Calculated properties

In experiments on CuTe2 (Pa-3), the band gap is 0 eV (a metal, no gap). With r2SCAN+rVV10, we obtain for copper telluride (CuTe2) (Pnnm) a calculated Eg of 0.00 eV.